Computed values

[r2SCANh] Ca7SbSi8Te8O48 in P1, #1: formation energy per atom = -2.20 eV/atom
[r2SCAN meta-GGA] V2SiO5 in I41/amd: density = 3.90 g/cm^3, energy above the lowest-energy combination of other phases = 6 meV atom⁻¹, E_coh per atom = 6.31 eV/atom
[r2SCAN meta-GGA] In6Ir (102) in P4/mmm, #123: electron work function = 4.01 eV
[r2SCAN meta-GGA] Ga32SrBa7O56 in C2, #5: volume = 14.9 Å^3/atom
[r2SCAN meta-GGA] Bi4Cs2Se7 in P2_1/m, #11: density = 6.22 g/cm^3, energy above the lowest-energy combination of other phases = -5 meV atom⁻¹, E_coh per atom = 2.92 eV/atom
[r2SCAN meta-GGA] Zr4AlC3 in P63/mmc, dilute O solute: ΔH_sol(O on C site) = -5.34 eV, ΔH_sol(O on C site) at saturation = 0.45 eV, O_C defect relaxation volume ΔV_rel = -3.1 Å³
[r2SCAN meta-GGA] Be2Nb3B2 in Immm, #71: bulk modulus B0 = 228 GPa
[r2SCAN meta-GGA] Al4PtOs3 (001) in P4/mmm, #123: surface formation energy = 2.23 J/m2
[r2SCAN+rVV10] CaTe2O5 (110) in P2_1/c, #14: surface formation energy = 0.54 J/m2
[G0W0@r2SCAN, with the vacuum from r2SCAN] trilead diarsenate (Pb3(AsO4)2) in P2_1/c, #14, (100) surface: electron affinity χ of the lowest-energy surface from G_0W_0 = 1.63 eV, G₀W₀ ionization energy (IE) of the lowest-energy facet = 7.02 eV
[r2SCAN+D4] NbTeSe in P21/m, (001) surface: surface formation energy = 0.15 J/m2
[r2SCAN meta-GGA] InCd2CuS4 in I-42m, #121, neutral cadmium-site vacancy (V_Cd): ΔM_tot per vacancy = 1.16 μB
[r2SCAN, against HSE06's band edges] Ti4Sr3BaO12 in I4mm, #107, fluorine at an interstitial site (F_i): donor ionization energy = 1.26 eV, acceptor charge transition level referenced to the VBM = 2.08 eV, deepest defect level measured from the nearest band edge = 1.26 eV
[r2SCAN meta-GGA] HfW2O8 in C2/c: hole polaron level above the VBM = 1.98 eV, self-trapping energy for holes = 0.65 eV
[r2SCAN meta-GGA] Pa2SnSb3 in P-4m2: net magnetic moment μ = 0.00 μB/atom
[r2SCAN meta-GGA] Cd4KAs3 in R-3m, #166: bulk modulus B0 = 39 GPa
[r2SCAN+rVV10] Cd2Sr in P6/mmm, #191: formation energy per atom = -0.35 eV/atom
[HSE06 with spin-orbit coupling where it matters, averaged at 300 K, over all directions] AgAlTe2 in I-42d: avg. mh* at the HSE06 level = 0.51 m_e
[r2SCAN+rVV10] Sc2Cu2Sr3O5S2 in I4/mmm, #139: volume = 15.1 Å^3/atom; vs experiment: volume = 15.42 Å³/atom (diffraction)
[QSGW] BiInO4 in Cmmm: minimum direct band gap (QSGW) = 1.88 eV
[r2SCAN meta-GGA] AlGaAsP in I2_12_12_1, #24: density = 3.90 g/cm^3, energy above the lowest-energy combination of other phases = 19 meV atom⁻¹, E_coh per atom = 3.75 eV/atom
[r2SCAN meta-GGA] Os17Zr54 in Immm, #71, neutral osmium-site vacancy (V_Os), Os-rich: defect formation enthalpy ΔHf = 2.47 eV
[HSE06 hybrid DFT] Ga8As7N in F-43m, #216: density = 5.36 g/cm^3, energy above the lowest-energy combination of other phases = 141 meV atom⁻¹
[r2SCAN+rVV10] Heusler Ru2TaGa in Fm-3m, (331) surface: surface formation energy = 3.33 J/m2
[r2SCAN meta-GGA] AlMoHf (100) in Amm2, #38 (remark: on the MoAl2 side of (100), next to Mo): r2SCAN CH4* dissociation barrier = 0.78 eV, dissociative adsorption barrier of gas-phase CH4 (r2SCAN) = 0.639 eV, r2SCAN transition-state energy for CH4 dissociation = 0.64 eV
[HSE06 hybrid DFT] ZnS2O6F2 in P-3, #147: calculated smallest direct band-gap energy Eg,dir = 8.06 eV
[r2SCAN+rVV10] Co2CaAsN in Cmcm, #63: largest site-resolved magnetic moment = 1.22 μB, saturation magnetic polarisation Js = 0.00 T, absolute DOS spin polarization at EF = 0.00 %, magnetic energy difference ΔE = E_other − EFM (lowest-energy other order) = -47 meV per magnetic atom
[r2SCAN meta-GGA] In2PdLa in Cmcm, #63: density = 8.27 g/cm^3, energy above the lowest-energy combination of other phases = 4 meV atom⁻¹, E_coh per atom = 3.98 eV/atom, density of states at the Fermi level = 0.79 per eV per atom
[r2SCAN meta-GGA] Pa2AuAl3 in P63/mmc: density = 10.53 g/cm^3, energy above the lowest-energy combination of other phases = -46 meV atom⁻¹, E_coh per atom = 4.94 eV/atom, density of states at the Fermi level = 0.70 per eV per atom
[an optimally tuned hybrid with spin-orbit coupling] InMg2AgSe4 in Cm, #8: calculated E_gap = 1.66 eV
[TASK] kesterite ZnAg2GeS4: calculated difference between the minimum direct gap and the fundamental gap with the TASK functional = 0.00 eV
[r2SCAN meta-GGA] NbFeAl in Amm2: density = 6.71 g/cm^3, energy above the lowest-energy combination of other phases = 3 meV atom⁻¹, E_coh per atom = 5.20 eV/atom, density of states at the Fermi level = 0.57 per eV per atom